## chalcopyrite MgSiP2 (I-42d, No. 122), -1.6% uniaxial deformation along [001]
HSE06@PBE results
calculated smallest direct gap: 1.839 eV
lab value: unstrained MgSiP2 (chalcopyrite, I-42d): band gap 2.34 eV (UV-vis-NIR transmittance)

## BaAl2HfO6 (P4/mmm, No. 123), at 6 GPa
mBJ results
hole mass (harmonic mean over directions): 2.422 m_e

## monoclinic InSe (C2/m), at 1.5 GPa
PBE+D3(BJ) results
volume: 24.6 Å³ per atom

## Ti3C2Si MAX phase, +0.5% uniaxial deformation along [1-100]
PET-OMat-S (machine-learned potential) results
volume: 12.1 Å³ per atom
lab value: unstrained Ti3C2Si (P63/mmc): volume 11.96 Å³/atom (diffraction)

## K3AgCr2O8 (P-3m1), on the lattice of K3NaCr2O8
HSE06 hybrid DFT results
calculated smallest direct gap: 3.499 eV

## ordered InAl0.5Ga0.5O3 (Cm, No. 8), +1.6% biaxial strain parallel to (001), zero out-of-plane strain
GGA-PBEsol results
energy relative to the unstrained cell: 3.382 meV/atom
mean in-plane stress, positive in tension: 3.369 GPa

## BaVSe3 (P6_3/mmc, No. 194), spin polarisation off
WC results
calculated band gap: 0.00 eV

## Li2CdSiTe4 (I-4, No. 82), +2.25% shear, axes [100] and [001]
PW91 results
remark: doubtful
electron effective mass: 0.60 electron masses

## Pb2ZrTiO6 (P4mm)
rev-vdW-DF2 results
volume: 13.9 Å³ per atom

## ordered PtPdGe0.5Si1.5 (Pm, No. 6), biaxial ε_∥ = +0.5%, (001) plane
GGA-PBE results
longest distance from Si to its first shell of neighbours: 2.927 Å
strain normal to the (001) plane: -0.539 %

## Co2Al9 (P2_1/c, No. 14)
GGA-PBE results
formation energy: -0.33 eV per atom
lab value: formation enthalpy -330 kJ/mol

## ordered Sc0.5Ga0.25Al0.25N (P3m1, No. 156), biaxial ε_∥ = -1%, (0001) plane
GGA-PBEsol results
lattice constant a: 3.285 Å
lattice constant c: 10.59 Å
density: 4.072 g/cm³
mean distance to the nearest neighbour: 1.970 Å
shortest distance from Ga to its first shell of neighbours: 1.968 Å
longest distance from Ga to its first shell of neighbours: 1.986 Å

## NaLiI6O16 (P-4)
DFT-LDA results
remark: doubtful
hole mass (harmonic mean over directions): 3.585 m_e

## Zr3Si3N8 (R-3m, No. 166)
PET-OMat-S (machine-learned potential) results
lowest optical phonon at the zone centre (negative if imaginary): -147.5 cm⁻¹

## Ba3Zr2SnO9 (P4/mmm, No. 123)
vdW-DF2 results
volume: 15.9 Å³ per atom

## ordered W0.875Mo0.125 (P-4m2, No. 115), -2% uniaxial deformation along [110]
GGA-PBEsol results
remark: doubtful
density of states within about 0.2 eV of the Fermi level: 0.411 states/eV per atom

## FePd3Cu3Al (P-4m2, No. 115), biaxial ε_∥ = +0.8%, (001) plane
GGA-PBEsol results
density of states within about 0.2 eV of the Fermi level: 0.626 states/eV per atom
spin polarisation near the Fermi level: -62.28 %
largest spin moment on one atom: 3.090 μB
energy relative to the unstrained cell: 1.097 meV/atom
mean in-plane stress, positive in tension: 1.555 GPa

## Sn2PbSi (P-4m2), on the lattice of Sn2GeSi
GGA-PBEsol results
remark: without LO-TO splitting
highest zone-center phonon: 369 cm⁻¹

## hexagonal GaTe
DFT-LDA results
volume: 29.3 Å³ per atom
lab value: GaTe (C2/m): volume 29.94 Å³/atom (diffraction)

## AlCu (C2/m)
GGA-PBE results
volume: 13.8 Å³ per atom

## ScCu2InO4 (C2/m, No. 12)
SevenNet-l3i5 (machine-learned potential) results
remark: without LO-TO splitting
highest zone-center phonon: 652 cm⁻¹

## normal spinel MgAl2O4
MACE-MPA-0 (machine-learned potential) results
energy relative to the R3m structure: -47.09 meV/atom

## LaYAl2O6 (P4/mmm, No. 123)
GGA-PBEsol results
hole mass (harmonic mean over directions): 1.314 m_e

## MgSn3O4 (P4mm, No. 99), at 8 GPa
PBE+D3(BJ) results
change in volume: -15.47 %

## Hf2ZrSiO8 (I-42m)
GGA-PBEsol results
volume: 10.5 Å³ per atom

## WTiSi2 (Pmc2_1, No. 26)
LAK results
remark: doubtful: it includes the strain energy of another functional's geometry
formation energy: -0.28 eV per atom

## V3PdCd8 (P4/mmm)
r2SCAN meta-GGA results
remark: not the ground state
magnetic moment: 0.82 μB per atom

## ordered Hf0.75Ti0.25S1.25Se0.75 (P3m1, No. 156)
rVV10 results
remark: doubtful: the gap is so narrow that the bands may be inverted
hole mass (harmonic mean over directions): 0.168 m_e

## ZrTi2N3 (C2/m, No. 12), chemically ordered, C2/m
LAK results
density of states within about 0.4 eV of the Fermi level: 0.412 states/eV per atom

## TaTi3Si4 (Pmmm, No. 47)
r2SCAN meta-GGA results
remark: doubtful: it includes the strain energy of another functional's geometry
formation energy: -0.44 eV per atom

## α-GeTe (R3m, No. 160), +1.2% uniaxial deformation along [0001]
GGA-PBEsol results
lattice constant a: 4.152 Å
lattice constant c: 10.61 Å
density: 6.297 g/cm³
mean distance to the nearest neighbour: 2.825 Å
shortest distance from Ge to its first shell of neighbours: 2.825 Å
longest distance from Ge to its first shell of neighbours: 3.149 Å
lab value: unstrained GeTe (R3m): a = 4.162, c = 10.672 Å (polycrystal, 295 K, XRD), density 6.14 g/cm³

## Ge3Sn (P3m1)
r²SCAN+D3(BJ) results
volume: 25.5 Å³ per atom